DFT results

| compound | symmetry | case | method | remark | result | lab value |
|---|---|---|---|---|---|---|
| tetragonal KNbO₃ | P4mm, no. 99 | -4.5% uniaxial strain parallel to [001] | HSE | - | lowest optical phonon at the zone centre (negative if imaginary) -249.7 cm⁻¹ | - |
| beta-GaS | - | uniaxially strained by +2.25% along [0001], zero transverse strain | r2SCAN+D4 | - | theoretical band gap 2.11 eV | unstrained GaS (P63/mmc): band gap 2.5 eV |
| trigonal HgS₂Sn | P3m1, no. 156 | - | HSE | doubtful: it relaxed to a cell whose proportions differ from the given one's by over 8% | electron effective mass 0.57 m_e | - |
| trigonal Se₂TaTe₂W | P3m1, no. 156 | under biaxial strain of -0.5% in the (0001) plane | rVV10 | - | volume 24.6 Å³/atom | - |
| cubic Mg₂Si | Fm3̄m, no. 225 | - | HSE | - | theoretical smallest direct gap 2.531 eV | smallest direct gap 2.17 eV (roughly, at 77 K, by reflectivity) |
| cubic Co₄GaTi | F4̄3m, no. 216 | - | mBEEF | doubtful | density of states within about 0.2 eV of the Fermi level 0.672 states/eV per atom; spin polarisation near the Fermi level -13.88 %; largest spin moment on one atom 1.193 μB | - |
| monoclinic LaNaS₄Sr₂ | P2/m, no. 10 | - | PBEsol+D3 | - | theoretical smallest direct gap 1.469 eV | - |
| Ba2SrLa3N3O3 | Cm | - | GGA-PBEsol | doubtful: it relaxed to a cell whose proportions differ from the given one's by over 8% | electron effective mass 0.87 m_e | - |